Q: What does r2SCAN give for AlAs5GaIn2Sb [Cm]?
A: The effective mass of electrons is 0.52 m₀.

Task: estimate the PBEsol result for C5Nb2Si2Ta [P3m1].
Answer: near-Fermi-level density of states (DOS, window half-width ≈ 0.2 eV) 0.336 states/eV per atom, shear modulus (VRH average) 83.16 GPa, Young's modulus (Voigt–Reuss–Hill average) 220.4 GPa, second-order elastic constant C11 356.7 GPa, second-order elastic constant C12 115.7 GPa and second-order elastic constant C13 135.4 GPa

Task: estimate the PBEsol result for the gallium aluminum nitride GaAlN2 [P-4m2] (at 7.5 GPa) (remark: without LO-TO splitting).
Answer: highest phonon wavenumber at q = 0 (without LO–TO splitting) 798 cm-1

Task: estimate the HISS result for AgF6Sb [R-3] (at 6 GPa).
Answer: mean atomic volume 13 A^3/atom
When AgF6Sb (Ia-3) at ambient pressure is measured, the volume is 14.93 Å³/atom (diffraction).

Q: What does r2SCAN+D3(BJ) give for Sr2CdO3 [Immm]?
A: The formation energy from the elements is -2.4 eV/atom.

Task: estimate the PET-MAD-S 1.6 (machine-learned potential) result for the sodium gold arsenide Na2AuAs [Cmcm].
Answer: mean atomic volume 23 A^3/atom

Q: What does PBEsol give for Cd2SnPbPAs3 [P1]?
A: The mean atomic volume is 28 A^3/atom.

Q: What does r2SCAN give for MgO4Se [I-4]?
A: The calculated minimum direct band gap is 5.027 eV.

Task: estimate the r2SCAN result for SSr3Te2 [P-3m1].
Answer: lattice parameter a 4.578 Å, unit-cell edge length c 11.29 Å, mass per unit volume 4.458 g cm⁻³ and mean NN distance 3.214 Å

Q: What does HISS give for LuCuCd intermetallic [P6_3/mmc]?
A: The calculated energy gap is 0.0 eV.

Q: What does LDA give for LiCa4B3N6 [Im-3m] (on the lattice of LiSr4B3N6) (remark: without LO-TO splitting)?
A: The highest phonon wavenumber at q = 0 (without LO–TO splitting) is 1674 cm-1.

Task: estimate the HSE06+BSE result for F8SiSr2 [C2/m] (+3% uniaxial strain along [001]).
Answer: RI at 589 nm (incl. excitons) 1.494

Q: What does SevenNet-0 (machine-learned potential) give for Hf6PtAl2 intermetallic [P-62m] (remark: without LO-TO splitting)?
A: The highest phonon wavenumber at q = 0 (without LO–TO splitting) is 228 cm-1.

Task: estimate the PBEsol result for BaMgAgGe2 [I-4m2].
Answer: formation energy from the elements -0.5 eV/atom

Task: estimate the PBEsol result for CGe6Si [R3m] (+1% uniaxial strain along [0001]).
Answer: near-Fermi-level density of states (DOS, window half-width ≈ 0.2 eV) 0.092 states/eV per atom, strain-induced change in total energy 1.068 meV atom⁻¹ and uniaxial stress (tension positive) 1.726 GPa

Task: estimate the PBEsol result for InAg6Al intermetallic [P-6m2].
Answer: mean atomic volume 17 A^3/atom

Task: estimate the r2SCAN result for the cadmium scandium oxide Cd2Sc2O5 [R3m].
Answer: formation energy from the elements -2.6 eV/atom

Q: What does PBEsol give for the scandium bismuth vanadium oxide ScBiV2O8 [I-4m2]?
A: The ⟨ε∞⟩ is 5.577, the directionally averaged long-wavelength refractive index is 2.362 and the optical birefringence (extraordinary minus ordinary) is 0.273.

Q: What does r2SCAN give for Hg3Se5TeZn3 [P3m1] (remark: without LO-TO splitting)?
A: The highest phonon wavenumber at q = 0 (without LO–TO splitting) is 225 cm-1.

Task: estimate the HSE06 result for In [I4/mmm] (-2% uniaxial strain along [001]).
Answer: calculated energy gap 0.0 eV
Experiment gives unstrained In (I4/mmm) a band gap of 0 eV (a metal, no gap).

Task: estimate the r2SCAN result for TiAl2 intermetallic [Pmmn].
Answer: mean atomic volume 16 A^3/atom
Experimentally, TiAl2 (Cmmm) has a volume of 16.09 Å³/atom (diffraction).

Q: What does HSE06 give for Ag2Au [I4/mmm]?
A: The formation energy from the elements is 0.0 eV/atom.

Task: estimate the PBEsol result for the beryllium lead tin telluride BePbSn2Te4 [P2/m].
Answer: mean atomic volume 29 A^3/atom

Task: estimate the r2SCAN result for Nb4TaMo3 intermetallic [P4/mmm].
Answer: mass per unit volume 10.26 g cm⁻³, mean NN distance 2.786 Å, lattice parameter a 3.232 Å, unit-cell edge length c 13.02 Å and mean bond length between the Ta site and its 8 nearest neighbours 2.864 Å